copper(I) tetracyanoborate in P-43m, -4.5% [001] uniaxial strain, lateral dimensions fixed by DFT (PBEsol) -> static permittivity 3.5
ScSb2InO6 in R3 by DFT (PBEsol) -> static permittivity 12.8
NaBSiS4 in I-4 by DFT (PBEsol) -> static permittivity 7.4
BaO4Br2 in Ccce by r²SCAN+D3(BJ)-ATM -> static permittivity 6.3
post-perovskite magnesium metagermanate in Cmcm by DFT (PBEsol) -> static permittivity 20.7 [expt.: MgGeO3 (Pbca): static permittivity = 6.8 (polycrystal, microwave dielectric measurement)]
Hf2SnGeO8 in Cmmm by DFT (PBEsol) -> static permittivity 18.7
CaBi2S4 in C2/m by r2SCAN meta-GGA -> static permittivity 24.5
Cs2SF4Cl2 in I4/m by DFT (PBEsol) -> static permittivity 11.8
CsGaAsH in P3m1, at the lattice parameters of CsGaPH by r2SCAN meta-GGA -> static permittivity 10.1
rhombohedral double perovskite Ba2BiSbO6, +1% biaxial strain parallel to (0001) by r2SCAN meta-GGA -> static permittivity 32.1
NaLi3B2F10 in C2/m by r2SCAN meta-GGA -> static permittivity 6.4
GaSiO3 in P-31m, +0.75% shear deformation between [0001] and [11-20] by r²SCAN+D4 -> static permittivity 7.7
beryllium monoxide in I4/m by DFT (PBEsol) -> static permittivity 6.2 [expt.: BeO (P63mc): static permittivity = 6.6]
Ba4PI4Br in C2/m by r2SCAN meta-GGA -> static permittivity 8.5
ilmenite-type zinc metatitanate in R-3 by r²SCAN+D3(BJ)-ATM -> static permittivity 23.8 [expt.: static permittivity = 19 (microwave dielectric resonator)]
Cs4Sn3PbSb4 in P3m1 by DFT (PBEsol) (remark: doubtful) -> static permittivity 17.3
RbK2NaI4 in P2/m by r2SCAN meta-GGA -> static permittivity 6.7
Sn2SiGeO8 in I-4m2 by r²SCAN+D3(BJ)-ATM -> static permittivity 14.0
tristrontium tungstate in C2/m by r2SCAN meta-GGA -> static permittivity 28.3
TeSeO6 in Pnn2 by DFT (PBEsol) (remark: doubtful) -> static permittivity 12.0
CdSiF6 in R-3 by SG4 -> static permittivity 5.3
ordered MgS0.6Se0.4 in Cm, (001)-plane biaxial strain: +2.4%, cell clamped out of plane by DFT (PBEsol) -> static permittivity 7.3
YSc5WO12 in P1, -2% biaxial strain parallel to (001) by DFT (PBEsol) -> static permittivity 27.0
Na2SnGeCl6 in R3 by r2SCAN meta-GGA -> static permittivity 5.3
SrNbSbO6 in Cm by DFT (PBEsol) -> static permittivity 13.1
MgZnCd2Te4 in Amm2 by DFT (PBEsol) (remark: doubtful) -> static permittivity 10.8
Al3N2P in P31m by DFT (PBEsol) -> static permittivity 11.7
BaMgH2O2At2 in Cm by DFT (PBEsol) -> static permittivity 9.4
RbNa2BiBr6 in R3 by DFT (PBEsol) -> static permittivity 7.9
RbLiZnS2 in C2/c, +1.5% biaxial strain in the (100) plane by r2SCAN meta-GGA -> static permittivity 9.2
CsRbSi2H4 in P1 by DFT (PBEsol) -> static permittivity 6.3
ZnGe2O5 in C2/c by r2SCAN meta-GGA -> static permittivity 10.3